Calculated properties

Within r²SCAN, rhombohedral AgF (R-3m, rhombohedral) is found to have an energy above competing phases of 14 meV/atom.
monoclinic FeNaK3Cl6 (P21/m, monoclinic) was studied in r²SCAN+U+rVV10 (remark: the magnetic order is undecided), where its largest atomic moment equals 3.55 μB and its magnetisation equals 0.11 T.
Within r²SCAN+rVV10, tetragonal Bi2Mn2LiRb (P4/nmm, tetragonal) is found to have a volume of 28.2 Å³/atom.
Rb5Nb4VO15 (Pma2) was studied in r²SCAN+rVV10, where its magnetic moment equals 0.00 μB/atom.
Within r²SCAN+rVV10, cubic TiNaCs2Br6 (Fm-3m, cubic) is found to have a density of 4.21 g/cm³, an energy above competing phases of 0 meV/atom and a cohesive energy of 3.46 eV/atom.
Within r²SCAN, Na2LiNiH6 (Fm-3m) is found to have a volume of 8.8 Å³/atom.
Within PBE, orthorhombic PtLa (Pnma, orthorhombic) is found to have a calculated band gap of 0.00 eV. In the lab, PtLa (Cmcm) shows a band gap of 0 eV (a metal, no gap).
trigonal Pb2BaF6 (P-3m1, trigonal) was studied in PBE, where its magnetic moment equals 0.00 μB/atom.
tetragonal Cd2HgF6 (I4/mmm, tetragonal) was studied in r²SCAN, where its calculated band gap equals 2.65 eV.
Within PBE, orthorhombic InAu3Cs2 (Pmma, orthorhombic) is found to have a formation energy of -0.32 eV/atom.
Within r²SCAN, cubic NbTaCs2Te6 (Fm-3m, cubic) is found to have a bulk modulus of 48 GPa.
KAgTe (P-6m2) was studied in HSEsol, where its volume equals 31.6 Å³/atom.
monoclinic NiMnY (P21/m, monoclinic) was studied in r²SCAN, where its largest atomic moment equals 3.74 μB, its magnetisation equals 0.00 T, its size of the spin polarisation at Fermi level equals 0.0 % and its lead of parallel spins over the best other order equals -70.4 meV per magnetic atom.
Within mBJ, HfGeTe4 (Cmc21) is found to have a calculated excess of the least direct gap over the band gap in mBJ of 0.05 eV.
Rb2BaOsO6 (R-3) was studied in HSE06, where its calculated band gap equals 2.22 eV.
tetragonal VAgLi2S4 (P-42m, tetragonal) was studied in r²SCAN, where its volume equals 26.1 Å³/atom.
tetragonal MgPb2Br2F4 (P4mm, tetragonal) was studied in r²SCAN+rVV10, where its magnetic moment equals 0.00 μB/atom.
monoclinic VScCO2 (P21/m, monoclinic) was studied in r²SCAN+rVV10, where its magnetic moment equals 0.00 μB/atom.
Within r²SCAN, orthorhombic Pt2Pd3Sb2 (Ibam, orthorhombic) is found to have a magnetic moment of 0.00 μB/atom.
Within HSE06, monoclinic K2S2O7 (C2, monoclinic) is found to have a calculated band gap of 7.06 eV.
Within r²SCAN, La2In3 (P4/mbm) is found to have a density of 6.82 g/cm³, an energy above competing phases of 28 meV/atom, a cohesive energy of 3.66 eV/atom and a states at Fermi level of 0.64 per eV per atom.
LaBO3 (R-3c) was studied in r²SCAN, where its density equals 4.69 g/cm³, its energy above competing phases equals 67 meV/atom and its cohesive energy equals 7.00 eV/atom. Experiment gives LaBO3 (high-temperature monoclinic, P21/m) a density of 5.06 g/cm³ (directly measured density).
hexagonal BiLi6H2I (P63/mmc, hexagonal) was studied in r²SCAN+rVV10, where its formation energy equals -0.66 eV/atom.
cubic Sn2CsI6 (Fd-3m, cubic) was studied in HSE06, where its calculated band gap equals 0.00 eV.
ThCr2Si2-type Co2SrSi2 (I4/mmm, tetragonal) was studied in r²SCAN, where its density equals 5.26 g/cm³, its cohesive energy equals 4.57 eV/atom and its states at Fermi level equals 0.315 per eV per atom.
Within PBE, trigonal Zr2CsF9 (P321, trigonal) is found to have a density of 2.97 g/cm³, an energy above competing phases of -10 meV/atom and a cohesive energy of 5.57 eV/atom.
trigonal Os5Hf3Sc4 (P3m1, trigonal) was studied in r²SCAN, where its formation energy equals -0.55 eV/atom.
tetragonal Mn3Ta3C (I41md, tetragonal) was studied in r²SCAN, where its largest atomic moment equals 3.19 μB, its magnetisation equals 0.27 T, its size of the spin polarisation at Fermi level equals 8 % and its lead of parallel spins over the best other order equals -77 meV per magnetic atom.
EuAgAs (P63/mmc) was studied in PBE, where its largest atomic moment equals 6.83 μB, its magnetisation equals 1.14 T, its size of the spin polarisation at Fermi level equals 98 % and its lead of parallel spins over the best other order equals 11 meV per magnetic atom. When it is measured, the saturation moment per atom is 2.217 μB (single crystal, in a saturating field, in the basal plane, 2 K, dc magnetization at 9 T).
monoclinic TaLaSr2O6 (P21/c, monoclinic) was studied in r²SCAN+rVV10, where its formation energy equals -3.43 eV/atom.
Within r²SCAN+U, triclinic WFeHg2O6 (P-1, triclinic) is found to have a density of 7.43 g/cm³ and an energy above competing phases of 65 meV/atom.
Within r²SCAN+U, LiMoO2 (C2/m) is found to have a magnetisation of 0.00 T and a lead of parallel spins over the best other order of -597 meV per magnetic atom.